Calculated properties

orthorhombic AgBiO2 (Pmc2_1) by GGA-PBE -> bulk modulus 45 GPa
tetragonal tungsten disilicide (I4/mmm) by GGA-PBEsol -> formation energy -0.4 eV/atom; vs lab value: formation enthalpy = -22.2 kcal/mol (298 K, listed as formation energy)
tetragonal Ni3Al5 (P4/mmm) by EAM (force field) (remark: doubtful: it relaxed to a cell whose proportions differ from the given one's by over 8%) -> bulk modulus 91 GPa
LiSn2As2, (11-20) film, about 8 Å thick, with Al for the outermost Sn by GGA-PBEsol -> mean distance to the nearest neighbour 2.587 Å, height between the outermost atoms 6.421 Å, distance from a replaced site to the nearest atom of the rest of the film 2.468 Å
monoclinic PdSb2 (palladium diantimonide) (C2/c), (001) slab, 6.0 Å thin film by GGA-PBEsol -> surface energy 0.8 J/m2
CdZn3S4 (P3m1) by PET-OMat-S+D3(BJ) (machine-learned potential) -> volume 21 Å³/atom
beta-MoSi2 (P6222), (11-20) surface, 3.8 Å film by r²SCAN -> work function 4.5 eV; vs lab value: MoSi2 (I4/mmm): work function = 4.73 eV
rhombohedral ordered In0.5Ga0.5As0.25P0.75 (R3m), neutral missing As atom, 32 atoms per supercell by PBE+D3(BJ) -> calculated gap between filled and empty levels 0.000 eV
rhombohedral germanium monoselenide (R3m), two-dimensional crystal, 1 ML by GGA-PBE (remark: doubtful) -> ionization energy 6.0 eV; vs lab value: GeSe (orthorhombic (GeS-type, Pnma)): ionisation energy = 5.47 eV (photoemission)
orthorhombic Ga3NAs2 (Imm2), (100) slab, 7.5 Å thin film by GGA-PBEsol -> electron affinity 4.0 eV
trigonal TiTa2 (P-3m1), (0001) slab, 5.7 Å thin film by SevenNet-0 (machine-learned potential) -> surface energy 2.6 J/m2
gamma-gallium(II) selenide, two-dimensional crystal, 1 ML by PBE+D3(BJ) -> formation energy -0.5 eV/atom
YTlBr4 (Cmmm), (010) surface, 5.2 Å film by GGA-PBE -> ionization energy 6.3 eV
orthorhombic CsCNO (Pnma), (100) slab, 7.8 Å thin film by MACE-MPA-0 (machine-learned potential) -> surface energy 0.2 J/m2
Cd2SnO4 (Pbam), (010) surface, 15.2 Å film by HSE06@PBE -> calculated band gap 1.7 eV
Li2MgCd (Fm-3m), (110) surface, 9.5 Å film by GGA-PBE -> work function 3.5 eV
ScSbSeTe2, two-dimensional crystal by SCAN -> electron affinity 4.3 eV
wurtzite GaP (P63mc) by RPBE+D3 -> calculated band gap 1.5 eV; vs lab value: GaP (P63mc): band gap = 2.19 eV (nanostructure, film, 10 K, photoluminescence excitation)
FeB-type hafnium monosilicide, Nb on the Hf site, Nb doping level: 25% by r²SCAN -> density of states within about 0.4 eV of the Fermi level 0.341 states/eV per atom
Ge4N4OS (Cm), neutral Ge interstitial, 30-atom cell, from the pure elements by r²SCAN (remark: doubtful: it includes the strain energy of another functional's geometry) -> formation energy 3.5 eV
Mo (Im-3m), (110) surface, 13.4 Å film by GGA-PBE -> surface energy 2.9 J/m2; vs lab value: Mo (bcc, Im-3m): mean surface energy = 2.2 J/m²
orthorhombic Ni4CuAuIn6 (Immm) by PET-OMat-S (machine-learned potential) -> shear modulus (Hill average) 37.18 GPa, Young's modulus (Hill average) 98.64 GPa, highest zone-centre vibration of the computed cell 220.4 cm⁻¹, energy of mixing from Ni2AuIn3 and Ni2CuIn3 in the Cmmm structure 6.866 meV/atom
orthorhombic InGaS2Te (Imm2) by GGA-PBEsol -> volume 28 Å³/atom
trigonal ordered In0.5Ga0.5P0.5As0.5 (P3m1), (11-20) slab, 4.1 Å thin film by GGA-PBEsol -> electron affinity 3.8 eV